Pt4Ge [P4/mbm]; PBEsol; calculated electronic band gap: 0.0 eV
In$_2$TaO$_5$ [P$\bar{1}$]; r2SCAN; calculated electronic band gap: 2.6 eV
rocksalt caesium iodide; r²SCAN+rVV10; calculated electronic band gap: 4.5 eV; vs experiment: CsI (Pm-3m): band gap = 6.2 eV
In$_7$Si [Im$\bar{3}$m]; r2SCAN; calculated electronic band gap: 0.0 eV
BiMgVO$_5$ [P2$_1$/c]; G0W0 with spin-orbit coupling; calculated electronic band gap: 5.1 eV
YAl3Se6 [P2/m]; r²SCAN+rVV10; calculated electronic band gap: 0.2 eV
RaCu$_2$O$_2$ [I4$_1$/amd]; r2SCAN; calculated electronic band gap: 1.6 eV
trisilicon tetranitride [P$\bar{3}$m1]; HSE06; calculated electronic band gap: 5.2 eV; vs experiment: Si3N4 (amorphous): band gap = 5.0 eV (stoichiometric)